Calculated properties

1. La2YLuO6 (space group P21/c), Eu substituting for La, 1 in 8: HISS (remark: doubtful) calculated largest eigenvalue gap in the neighborhood of the Fermi level 4.469 eV
2. alpha-PbO2-type titania: PBE0 calculated largest eigenvalue gap in the neighborhood of the Fermi level 5.001 eV, calculated gap between the highest occupied and lowest unoccupied levels 5.001 eV [experiment: TiO2 (Pbcn): band gap = 3.18 eV (powder, nanostructure, valence-loss EELS and UV-VIS diffuse reflectance)]
3. AlN (space group Fm-3m), Cl substituting for N, 3.7% Cl: r2SCAN meta-GGA calculated largest eigenvalue gap in the neighborhood of the Fermi level 4.213 eV, calculated gap between the highest occupied and lowest unoccupied levels 0.000 eV [experiment: undoped AlN (2H, P63mc): band gap = 6.2 eV (direct)]
4. CoCl3, sheet: N12-SX calculated largest eigenvalue gap in the neighborhood of the Fermi level 3.831 eV, calculated gap between the highest occupied and lowest unoccupied levels 3.831 eV
5. Li2MoOF5 (space group Cm), neutral F self-interstitial (F(i)), supercell size: 27 atoms: revM11 (remark: doubtful) calculated largest eigenvalue gap in the neighborhood of the Fermi level 9.042 eV
6. Sr3V2O8 (strontium orthovanadate) (space group R-3m): GGA-PBEsol calculated largest eigenvalue gap in the neighborhood of the Fermi level 3.664 eV, calculated gap between the highest occupied and lowest unoccupied levels 3.664 eV [experiment: optical gap = 3.75 eV (powder, diffuse reflectance edge)]
7. InGaAlSb3 (space group P3m1): HSE06 hybrid DFT calculated largest eigenvalue gap in the neighborhood of the Fermi level 0.483 eV, calculated gap between the highest occupied and lowest unoccupied levels 0.483 eV
8. SrNbNO2 (space group P4mm), Ba-for-Sr substitution (Ba(Sr)), site fraction 1/8: HISS calculated largest eigenvalue gap in the neighborhood of the Fermi level 3.823 eV, calculated gap between the highest occupied and lowest unoccupied levels 3.823 eV [experiment: undoped SrNbNO2 (alloy, I4/mcm): band gap = 1.9 eV (optical absorption edge)]